DyAgSn (P63mc): theory against experiment

Lattice constant c. Measurements give 7.344 Å (Guinier X-ray powder diffraction). Calculations give 7.356 Å with PBEsol.

Lattice constant a. Measurements give 4.683 Å (Guinier X-ray powder diffraction). Calculations give 4.677 Å with PBEsol.